First-principles data

optPBE-vdW run on TiRuNiZn (Pmmm) finished: volume = 13 Å³/atom
PBEsol+D3(BJ)+U+SOC run on Cd3Zn3S2Se4 (P3m1, No. 156) finished: calculated smallest direct gap = 0.623 eV
LDA run on WSi (P4/nmm), +1% uniaxial strain along [100] finished: density of states within about 0.2 eV of the Fermi level = 0.251 states/eV per atom, mean Fermi velocity = 4.697 10⁵ m/s, energy relative to the unstrained cell = 1.262 meV/atom, uniaxial stress, positive in tension = 2.912 GPa
r²SCAN run on La4Pt4Bi3Sb (Imm2, No. 44) finished: lowest optical phonon at the zone centre (negative if imaginary) = -52.36 cm⁻¹
HSE06 run on L12 TiPt3 finished: lowest optical phonon at the zone centre (negative if imaginary) = 101.8 cm⁻¹
optB88-vdW run on Rb2K2Sr3CaSb4 (Fmm2, No. 42) finished: volume = 44 Å³/atom
PBEsol run on Cu3S2 (R32, No. 155), in the Pd3S2 lattice (remark: without LO-TO splitting) finished: top optical phonon = 247 cm-1
HISS+SOC run on Ba3Lu4O9 (R3, No. 146) finished: calculated smallest direct gap = 5.694 eV; vs expt.: band gap = 5.64 eV (powder, diffuse reflectance)
HSE06 run on BeHg3S4 (I-42m, No. 121) finished: energy of formation = -0.5 eV/atom
r²SCAN run on Mg2AgInSe4 (I-42m, No. 121), P = 2 GPa finished: lattice constant a = 6.011 Å, lattice constant c = 11.59 Å, density = 4.657 g/cm³, mean distance to the nearest neighbour = 2.558 Å, shortest distance from In to its first shell of neighbours = 2.574 Å, longest distance from In to its first shell of neighbours = 2.574 Å
PBEsol run on NaSbSe2 (R-3m), +1.5% biaxial strain in the (11-20) plane finished: energy relative to the unstrained cell = 2.670 meV/atom, mean in-plane stress, positive in tension = 1.099 GPa
mBJ run on Y2ScInN4 (P4/mmm, No. 123) finished: calculated smallest direct gap = 1.037 eV
HSE06 run on Cd2HgZnSe4 (Cm, No. 8), -0.8% isotropic strain within the (001) plane (remark: without LO-TO splitting) finished: top optical phonon = 206 cm-1
PET-OMat-S (machine-learned potential) run on Hf3Al5B (R32, No. 155) finished: bulk modulus = 117 GPa
PBEsol run on MgYCu2 (Fm-3m, No. 225) finished: volume = 18 Å³/atom
DD-RSH-CAM run on lutetium tantalate (I4_1/a, No. 88) finished: calculated band gap = 7.4 eV
MN15-L run on VMo3Cu4Al4 (I4mm, No. 107), P = 4 GPa finished: density of states within about 0.4 eV of the Fermi level = 0.442 states/eV per atom
r²SCAN run on Sr2Cu2TiSe5 (C2/m, No. 12) finished: mean distance from the Ti site to its 10 nearest neighbours = 2.878 Å
r²SCAN+D4 run on MgCd6O7 (Imm2) finished: volume = 15 Å³/atom
PBEsol run on MoTaV2Ge2 (P4mm, No. 99) finished: resistivity times mean free path, ρλ (along c) = 13.55 10⁻¹⁶ Ω m²
r²SCAN run on W2Al2S5O3 (Imm2) finished: highest zone-centre vibration of the computed cell = 729.3 cm⁻¹
r²SCAN run on TaVSn (Imma) finished: volume = 17 Å³/atom
r²SCAN+rVV10 run on NiCuAg3 (Cm, No. 8) finished: density of states within about 0.2 eV of the Fermi level = 0.411 states/eV per atom
r²SCAN run on AuMg5 (P-62m, No. 189) finished: density = 4.439 g/cm³, mean distance to the nearest neighbour = 2.962 Å, lattice constant a = 5.314 Å, lattice constant c = 4.871 Å, mean distance from the Mg site to its 12 nearest neighbours = 3.046 Å